First-principles data

orthorhombic SrCaMgP2 (space group Cmc2_1) by r2SCAN -> shear modulus 33 GPa, Young's modulus 82 GPa
ZrTiS4 (space group P-3m1) by HSE06+D3 -> volume 19.6 Å³ per atom
orthorhombic Ba2CoF6 (space group Cmce) by r2SCAN -> largest atomic moment 2.55 μB, magnetisation 0.00 T, lead of parallel spins over the best other order -36 meV per magnetic atom
cubic Ca3Co4Ga4 (space group I-43m) by r2SCAN -> volume 18.2 Å³ per atom
Mg5SeS4 (space group R-3m), (10-17) surface by r2SCAN+rVV10 -> surface energy 0.70 J/m²
delta-AuSn (space group P63/mmc) by r2SCAN -> formation energy -0.13 eV per atom [experiment: formation enthalpy -30.5 kJ/mol (at 273 K, by metal solution calorimetry)]
tetragonal K4Zn3F10 (space group I4/mmm) by r2SCAN+rVV10 -> bulk modulus 72 GPa
tetragonal Nb54C (space group P4/mmm), no spin by r2SCAN+rVV10 -> density 8.57 g/cm³, cohesive energy 6.81 eV/atom, states at Fermi level 1.356 per eV per atom
orthorhombic Nb2Ge (space group Pnma) by r2SCAN -> net magnetic moment 0.00 μB per atom
Cr23C6-type Fe23B6 (space group Fm-3m) by r2SCAN -> formation energy -0.12 eV per atom
Ba2BiFeS5 (space group Pnma) by HSE06 -> calculated least direct gap 2.25 eV, calculated band gap with spin-orbit coupling 2.10 eV [experiment: band gap 1.28 eV (orthorhombic Pnma, powder, UV-vis-NIR absorption)]
cubic Ti3TaN4 (space group Pm-3m) by r2SCAN -> formation energy -1.73 eV per atom
Sc2CS (space group R-3m), (10-14) surface by r2SCAN -> work function 4.03 eV
Ba6Zn2Ga (space group I4/mmm) by r2SCAN+rVV10 -> volume 42.6 Å³ per atom
tetragonal NaGaTe2 (space group I4/mcm), (100)-oriented surface by r2SCAN -> adsorption energy of whole CH4 in r2SCAN -0.09 eV
orthorhombic Zn3Se2S (space group Cmc2_1), (010)-oriented surface by r2SCAN+rVV10 -> surface energy 0.55 J/m²
HoNiIn (space group P-62m), no spin by r2SCAN (remark: 4f levels left out) -> calculated band gap 0.00 eV
A15 Ta3Sb, (221)-oriented surface by r2SCAN -> surface energy 2.14 J/m²
cubic Gd3Al5O12 (space group Ia-3d) by BEEF-vdW -> formation energy -3.26 eV per atom
tetragonal AlAsO4 (space group I-4) by r2SCAN -> electronic permittivity by r2SCAN 2.30
triclinic Lu16Cu15CoO48 (space group P-1) by r2SCAN+U -> formation energy -2.27 eV per atom
orthorhombic GdSeI (space group Pmmn) by PBEsol, at the ground state's structure -> estimated depth of Ce³⁺'s 5d level below the conduction band 0.46 eV
LaNb2O6 (space group P-1) by r2SCAN -> elongation of the equilibrium shape 1.42, flatness of the equilibrium shape 1.044, share of the equilibrium shape on its main form of face 20 %, mean surface energy of the equilibrium shape 0.87 J/m², formation energy of a 5 nm particle -3.060 eV per atom, sphericity of the equilibrium shape 0.90
C49 HfSi2 (space group Cmcm), interstitial C atom by r2SCAN -> binding energy of one added C atom -2.53 eV, volume that one added C atom takes up 11.0 Å³, change of the cell's net moment with one C atom added 0.00 μB
cubic LuRh7 (space group Fm-3m) by r2SCAN -> volume 14.6 Å³ per atom
tetragonal EuMoO4 (space group I4_1/a) by r2SCANh -> formation energy -2.73 eV per atom
ilmenite NaNbO3 by r2SCAN+rVV10 -> bulk modulus 92 GPa [experiment: NaNbO3 (Pbcm): bulk modulus 157.5 GPa (298 K)]
ZnNiAl4O8 (space group R3m) by r2SCAN -> calculated least direct gap 3.33 eV
BaAl2Se4 (space group Cccm) by an estimate of Ce³⁺'s light (r2SCAN+U ΔSCF and a learned potential's force constants) -> estimated Stokes shift of Ce³⁺ 0.04 eV, estimated width of each of Ce³⁺'s two emission bands at 300 K 75 meV
La3PtSn (space group Pnma) by r2SCAN+rVV10 -> volume 30.8 Å³ per atom
K2SrTa2O7 (space group I4/mmm) by r2SCAN+rVV10 -> share of the equilibrium shape on {001} 61.9 %
MgSc2O4 (space group Fd-3m), (210) surface by r2SCAN -> surface energy 1.65 J/m²